TaFeIrZn (F-43m) / MACE-MPA-0 (machine-learned potential) (remark: without LO-TO splitting) / top optical phonon 210 cm⁻¹
BaO (P63mc) / DFT-r2SCAN (remark: without LO-TO splitting) / top optical phonon 374 cm⁻¹ [expt.: BaO (Fm-3m): highest zone-centre phonon = 146 cm⁻¹ (infrared TO mode)]